Simulation summary

Compound & Space group & System & Method & Remark & Theoretical band-gap energy [eV] & observed \\
\hline
EuH2 & Pnma & - & hybrid DFT (HSE06) & - & 1.48 & band gap = 1.85 eV (optical absorption) \\
monoclinic In$_{3}$GaN$_{2}$As$_{2}$ (010) & #8 & film thickness 7.7 Å & DFT (r2SCAN) & - & 0.90 & - \\
rhombohedral PtNi$_{2}$Sn$_{4}$ (10$\bar{1}$1) & #166 & film thickness 10.7 Å & HISS & - & 0.00 & - \\
tetragonal Ta$_{6}$VFe (100) & #139 & film thickness 6.7 Å & hybrid DFT (HSE06) & - & 0.00 & - \\
hexagonal Ti$_{4}$SiC$_{2}$S (11$\bar{2}$0) & #187 & film thickness 6.2 Å & DFT (LDA) & - & 0.00 & - \\
L12 Cu$_{3}$Al & - & - & WC & - & 0.00 & - \\
orthorhombic Ge$_{3}$Si & #25 & - & hybrid DFT (HSE06) & - & 0.60 & - \\
SrLaZn2Si2 & P-3m1 & (11-20) surface, 6.3 Å film & WC & - & 0.00 & - \\
orthorhombic CaMg$_{5}$Ag$_{2}$ (010) & #71 & film thickness 13.0 Å & DFT (r2SCAN) & - & 0.00 & - \\
YZr2Ga & - & (110) film, about 8 Å thick (on the ordered crystal's own axes) & hybrid DFT (HSE06) & - & 0.00 & - \\
cubic Sr$_{6}$AlInO$_{2}$ & #225 & - & hybrid DFT (HSE06) & - & 0.00 & - \\
tetragonal Ba$_{2}$CaReO$_{6}$ (100) & - & film thickness 5.9 Å & hybrid DFT (HSE06) & - & 0.00 & - \\
rhombohedral uranyl dichloride & #166 & - & HSE06+D3(BJ) & - & 4.09 & - \\
orthorhombic Cs$_{2}$As$_{2}$P & #69 & - & GW (G0W0 from r²SCAN) & - & 1.73 & - \\
tetragonal BaMnIrAs$_{2}$ & #119 & - & PBEsol+DMFT & not the ground state & 0.00 & - \\
rhombohedral CaGa$_{2}$SnO$_{6}$ & #148 & - & DFT (LDA) & - & 3.26 & - \\
YS2 & P21/c & (001) surface, 15.4 Å film & DFT (PBEsol) & - & 1.11 & - \\
strontium monosulfide & - & slab cut parallel to the (001) plane, thickness t ≈ 15 Å & HSEsol & - & 3.31 & - \\
tetragonal Sc$_{2}$ZrPd & #123 & - & DFT (r2SCAN) & - & 0.00 & - \\
monoclinic calcium triphosphide (110) & #12 & film thickness 10.6 Å & HSE12s & - & 0.00 & - \\
tetragonal Al$_{2}$SiSe (110) & #122 & film thickness 8.0 Å & hybrid DFT (HSE06) & - & 1.40 & - \\
hexagonal Zr$_{6}$PdTe$_{2}$ & #189 & - & DFT (r2SCAN) & - & 0.00 & - \\
BaLa2SnO6 & P21/c & - & hybrid DFT (HSE06) & - & 5.08 & - \\
trigonal SrInAlGe$_{2}$ (11$\bar{2}$0) & #156 & film thickness 6.5 Å & PBEsol+D3 & - & 0.00 & - \\
tetragonal Hf$_{4}$C$_{3}$N (110) & #123 & film thickness 11.4 Å & r²SCAN+SOC & - & 0.00 & - \\
monoclinic Pb$_{4}$CdTe$_{5}$ (100) & #12 & film thickness 7.7 Å & DFT (PBEsol) & - & 0.46 & - \\
Zr$_{2}$ZnAl & - & slab cut parallel to the (010) plane, thickness ≈ 8 Å, indices referred to the ordered cell, Mg substituted for the outermost Al & DFT (PBEsol) & - & 0.00 & - \\
hexagonal Ca$_{2}$Pd$_{6}$Ge$_{3}$ (10$\bar{1}$0) & #189 & film thickness 12.6 Å & SOGGA & - & 0.00 & - \\
orthorhombic Pd$_{5}$Ag$_{2}$Cu$_{2}$Sn$_{3}$ & #44 & - & BEEF-vdW & - & 0.00 & - \\
trigonal Tl$_{2}$ZrF$_{6}$ & #164 & - & GW (G0W0 from PBEsol) & - & 7.45 & - \\
monoclinic Pb$_{5}$HgTe$_{6}$ & #12 & - & HISS & doubtful: the gap is so narrow that the bands may be crossed or inverted & 0.14 & - \\
tetragonal CaCu$_{2}$Al$_{2}$ & #129 & - & hybrid DFT (HSE06) & - & 0.00 & - \\